compound  symmetry  case  expt.  functional  remark  V/N [A^3/atom]
YGa4BN6  P3m1  -  -  PET-MAD-S 1.6 (machine-learned potential)  -  11.5
Be2CdTe3  C222  -  -  PET-OMat-S (machine-learned potential)  -  24.3
Pb4SSe2Te  Pm  -  -  optB88-vdW  -  32.1
Al2InSc2N5  Immm  at 6 GPa  -  GGA-PBEsol  -  10.2
Cs2RbBr3  I4/mmm  -  -  GGA-PBEsol  -  44.6
Bh PtCo  P-6m2  -  PtCo (P4/mmm): volume = 13.34 Å³/atom (diffraction)  MEAM (force field)  -  13.6
tetragonal TiCaO3  I4/mcm  -  volume = 11.76 Å³/atom (298 K, diffraction)  GGA-PBEsol  -  11.1
Heusler Ni2MnGe  Fm-3m  at 7.5 GPa  -  SevenNet-0 (machine-learned potential)  -  11.6
Cu3AgCo  I4mm  -0.8% biaxial strain in the (001) plane  -  EAM (force field)  -  13.0
MoTaS4  P-6m2  at 6 GPa  -  PBE+D3(BJ)  -  16.6
cubic WCdSr2O6  -  -  -  revTPSS  -  14.1
MnFeNi2  I-4m2  +2.4% biaxial strain in the (001) plane  -  GGA-PBEsol  not the ground state  11.4
orthorhombic perovskite ZrSrO3  Pnma  -  volume = 13.79 Å³/atom (diffraction)  r²SCAN  -  13.9
CoNiSi2  Pmc21  -  -  GFN1-xTB (tight binding)  -  13.0
B2 MnNi  Pm-3m  -  volume = 13.23 Å³/atom (diffraction)  GGA-PBEsol  -  11.5
MoSnTe4  P2/m  -  -  rev-vdW-DF2  -  28.7